First-principles data

Hf2Si (Pnma, no. 62)
functional: r²SCAN
mass density: 11.23 g cm⁻³
mean nearest-neighbour (NN) spacing: 2.706 Å
lattice parameter a: 7.050 Å
b: 3.829 Å
lattice constant c: 8.434 Å
shortest Hf nearest-neighbor distance: 2.662 Å
experiment: Hf2Si (C16, I4/mcm): density 11.7 g/cm³ (X-ray density)

Pu (Fddd, no. 70), +3.6% biaxial strain in the (010) plane, other dimensions held
functional: PBEsol
density of states within about 0.2 eV of the Fermi energy: 2.239 states/eV per atom
Fermi velocity averaged over the Fermi surface: 2.369 10⁵ m/s
strain energy: 76.59 meV atom⁻¹
average of the two in-plane principal stresses (tension taken as positive): 18.30 GPa

Ce3FeIn (Pm-3m, no. 221)
functional: HSE06
density of states within about 0.2 eV of the Fermi energy: 1.185 states/eV per atom

Bi2Te3-type In2Te3 (R-3m, no. 166), at 0.5 GPa
functional: HISS+SOC
density of states within about 0.2 eV of the Fermi energy: 0.179 states/eV per atom

Ba5Sr3Ca2Zn2 (I4mm, no. 107), I4mm order with 47% unlike pairs
functional: r2SCAN+SOC
remark: doubtful: it includes the strain energy of another functional's geometry
enthalpy of formation: -0.06 eV atom⁻¹

MoIrSi (Pnma, no. 62)
functional: mBEEF
density of states within about 0.4 eV of the Fermi energy: 0.687 states/eV per atom

Sc2CI2 (P-3m1, no. 164), -1.5% biaxial strain in the (0001) plane, other dimensions held
functional: PET-OMat-S+D3(BJ) (machine-learned potential)
strain energy: 5.976 meV atom⁻¹
average of the two in-plane principal stresses (tension taken as positive): -2.924 GPa

Co2Cu5 (R-3m)
functional: r²SCAN
density of states within about 0.2 eV of the Fermi energy: 0.400 states/eV per atom
electron spin polarization in an energy window around E_F: -31.23 %
maximum local spin moment: 1.845 μ_B

K5CuO2Te (P4/mmm, no. 123)
functional: PBEsol
enthalpy of formation: -1.10 eV atom⁻¹

W2RuCo5 (Amm2, no. 38), -3% uniaxial strain along [010]
functional: r²SCAN
mean atomic volume: 11.6 A^3/atom

Ag2Cu3 (R-3m, no. 166)
functional: AM05
density of states within about 0.2 eV of the Fermi energy: 0.290 states/eV per atom

CrAg5P (P4/mmm, no. 123)
functional: MACE-MPA-0 (machine-learned potential)
remark: not the ground state
mean atomic volume: 18.4 A^3/atom

LaZr2Pd2 (I4/mmm, no. 139)
functional: r²SCAN
mean atomic volume: 23.7 A^3/atom

Ba2LuRuO6 (Fm-3m)
functional: r²SCAN
magnetic moment per atom: 0.30 μ_B/atom

rammelsbergite (NiAs2) (Pnnm, no. 58), +1.5% biaxial strain in the (001) plane
functional: r²SCAN
mean atomic volume: 16.5 A^3/atom
experiment: unstrained NiAs2 (Pnnm): volume 16.29 Å³/atom (diffraction)

H4CuO2F2 (C2/m, no. 12)
functional: LDA+U
mean atomic volume: 7.7 A^3/atom

ζ′-Au5Sn
functional: PBEsol
density of states within about 0.2 eV of the Fermi energy: 0.272 states/eV per atom

CdAsP (C2, no. 5)
functional: PET-OMat-S (machine-learned potential)
enthalpy of formation: -0.07 eV atom⁻¹

HfSnPtSe6 (P3m1, no. 156), on the lattice of HfSnPtS6
functional: vdW-DF3-opt2
density of states within about 0.2 eV of the Fermi energy: 0.157 states/eV per atom

Zr2NbGe2 (P4/mbm)
functional: PBEsol
remark: without LO-TO splitting
highest optical phonon frequency at Γ: 288 cm-1

Y4PtGa3 (Imm2, no. 44), at 1.5 GPa
functional: r²SCAN
density of states within about 0.2 eV of the Fermi energy: 0.612 states/eV per atom

V (Pm-3n, no. 223)
functional: PBEsol
mean atomic volume: 13.3 A^3/atom
experiment: V (Im-3m): volume 13.78 Å³/atom (diffraction)

MoTlOCl4 (C2, no. 5), +3% uniaxial strain along [001], other dimensions held
functional: HSE06
theoretical electronic band gap: 1.78 eV

MgCu4P2 (R-3m, no. 166), +1% uniaxial strain along [11-20]
functional: SevenNet-0 (machine-learned potential)
strain energy: 0.114 meV atom⁻¹
uniaxial stress (tension positive): 0.304 GPa

MgZnSn2P4O16 (C2/m, no. 12), -1.5% biaxial strain in the (001) plane
functional: r²SCAN
theoretical electronic band gap: 3.71 eV

La2Pd2Au3 (C2/m, no. 12)
functional: PET-OMAD-S (machine-learned potential)
modulus of rigidity (Hill average): 28.79 GPa
polycrystalline Young's modulus (Hill): 78.73 GPa
VRH Poisson's ratio: 0.367
polycrystalline P-wave velocity: 3.364 km/s
transverse wave speed c_T in a polycrystalline solid: 1.539 km/s
Debye temperature from elastic constants: 186.9 K

C18H16Cl2N4O2Te2 (P-1, no. 2)
functional: r2SCAN+rVV10
reciprocal of the direction-averaged inverse hole effective mass: 2.076 m_0

NiAs-type VS
functional: PBEsol
mass density: 5.349 g cm⁻³
mean nearest-neighbour (NN) spacing: 2.361 Å
lattice parameter a: 3.128 Å
lattice constant c: 6.081 Å
avg. NN distance at the S site (6 neighbors): 2.361 Å
experiment: density 4.89 g/cm³ (hexagonal, theoretical density), a = 3.33, c = 5.82 Å (NiAs type)

iodide of Millon's base (Hg2NI)
functional: HSE06
theoretical E_g^dir: 1.781 eV
reciprocal of the direction-averaged inverse hole effective mass: 0.596 m_0

C2Si3 (Imma), at 3 GPa
functional: r²SCAN
density of states within about 0.2 eV of the Fermi energy: 0.167 states/eV per atom

Ti2NbTe4 (C2/m)
functional: SevenNet-l3i5 (machine-learned potential)
mean atomic volume: 24.6 A^3/atom

Ta2GeSeTe (P3m1, no. 156)
functional: r2SCAN+D3(BJ)
enthalpy of formation: -0.39 eV atom⁻¹